According to DFT-r2SCAN, PdNi3Si4 (Pm, No. 6) has a computed electronic band gap of 0.00 eV.

According to DFT-PBEsol, Ce2TeS (P4/mmm) (-0.5% biaxial strain in the (100) plane) has a computed electronic band gap of 0.00 eV.

At the HSE06@PBE level, Cs2HgF4 (I4/mmm) (at 2 GPa) shows a computed electronic band gap of 3.73 eV.

According to HSE06@PBE, CsCNS (Pnma, No. 62) has a computed electronic band gap of 5.41 eV.

According to HSE06@PBE, a sheet of InSbS3 has a computed electronic band gap of 1.53 eV.

According to GW (G₀W₀@PBE), ZrSnSe4 (P-3m1, No. 164) has a computed electronic band gap of 0.68 eV.

At the GW (G₀W₀@PBE) level, BaSrZr2O6 (P4/mmm, No. 123) (at 12 gigapascals) shows a computed electronic band gap of 4.88 eV.

According to DFT-PBEsol, a 2D sheet of moly disulfide (MoS2) (uniaxial ΔL/L_0 = -1.6% along the in-plane direction orthogonal to a shortest lattice vector) has a computed electronic band gap of 1.89 eV.

At the PW91 level, Ga3AlP2Sb2 (P3m1) shows a computed electronic band gap of 0.00 eV.

At the HSE03 level, SnZnS2 (Pm, No. 6) (remark: doubtful: the step to a band edge, which was taken from another method's bands, may not hold here) shows a computed electronic band gap of 0.21 eV.

At the r2SCANh level, D019 Ti3Ga (P63/mmc) (-0.75% biaxial strain in the (0001) plane) shows a computed electronic band gap of 0.00 eV.

At the HSE06@PBE level, CsKMgSe2 (P-4m2, No. 115) (at 3 gigapascals) shows a computed electronic band gap of 2.74 eV.

At the LDA (VWN) level, a sheet of HfSnS4 shows a computed electronic band gap of 0.16 eV.

As measured, Ge0.9Sn0.1 (alloy, Fd-3m) has a smallest direct gap of 0.53 eV (film, 59 nm, 82 K, photovoltage spectroscopy). At the GFN1-xTB (tight binding) level, SnGe9 (Imm2) (at 6 GPa) shows a computed electronic band gap of 0.00 eV.

At the HSE06@PBE level, GeSi3O8 (C2/m, No. 12) (under uniaxial strain of +2% in the [001] direction) shows a computed electronic band gap of 6.17 eV.

At the DFT-PBE level, Li2TaVO6 (R3) (+1% uniaxial strain along [0001]) shows a computed electronic band gap of 2.43 eV.

In the lab, LaGaO3 (Pnma) shows a band gap of 4.4 eV. According to DFT-PBEsol, cubic lanthanum gallium oxide has a computed electronic band gap of 3.33 eV.

At the DFT-r2SCAN level, InSbSTe2 (Pm) (on the lattice of BiSbSTe2) shows a computed electronic band gap of 0.41 eV.

At the DFT-r2SCAN level, InBNSb (P3m1) (-0.75% biaxial strain in the (11-20) plane) shows a computed electronic band gap of 0.00 eV.

At the PBEsol0 level, AuCuBr2 (P3m1) (on the lattice of AuCuCl2) shows a computed electronic band gap of 1.40 eV.

According to DFT-HSE06, SrCaPCl (Pmmm) (on the lattice of SrCaPBr) has a computed electronic band gap of 0.87 eV.

According to HSE06@PBE, BaCaW2O8 (I-4, No. 82) (-1.5% (001) biaxial strain, out-of-plane dimension fixed) has a computed electronic band gap of 6.10 eV.

At the PBE0@PBE level, BeY3PS4 (P-43m, No. 215) (-1.5% (001) biaxial strain) shows a computed electronic band gap of 3.15 eV.

Measurements on unstrained CsPbBr1.5Cl1.5 (alloy, Pnma) find a band gap of 2.72 eV. At the HSE06@PBE level, Cs2Pb2Cl3Br3 (P-4m2, No. 115) (+1% (001) biaxial strain) shows a computed electronic band gap of 2.25 eV.